B2NP (R3m), Pm order with 50% unlike pairs; DFT-PBE; atomic volume 8.9 A^3/atom
alpha-cristobalite SiO2, (001) plane strained biaxially by +1.5%; DFT-r2SCAN; atomic volume 14.8 A^3/atom; vs experimental value: unstrained SiO2 (P41212): volume = 14.27 Å³/atom (296 K, diffraction)
ZrTi3O8 (P2/m, monoclinic), (100) plane strained biaxially by -3%; DFT-PBE; atomic volume 11.0 A^3/atom
CsFe2Se3 (Cmcm, orthorhombic); PET-OMat-S (machine-learned potential) (remark: not the ground state); atomic volume 28.6 A^3/atom
LaMnSi2 (Cmcm, orthorhombic), (010) plane strained biaxially by +2%; MACE-MPA-0 (machine-learned potential); atomic volume 19.5 A^3/atom; vs experimental value: unstrained LaMnSi2 (Cmcm): volume = 18.86 Å³/atom (293 K, diffraction)
Ga5Al5C6As2 (P3m1, trigonal); DFT-PBEsol; atomic volume 13.9 A^3/atom
CdSn2ZnO4 (Pmm2, orthorhombic); PBE+D3(BJ); atomic volume 17.0 A^3/atom
hexagonal perovskite RbNiCl3, uniaxial [0001] strain of -1%; DFT-r2SCAN; atomic volume 24.6 A^3/atom; vs experimental value: unstrained RbNiCl3 (P63/mmc): volume = 24.74 Å³/atom (diffraction)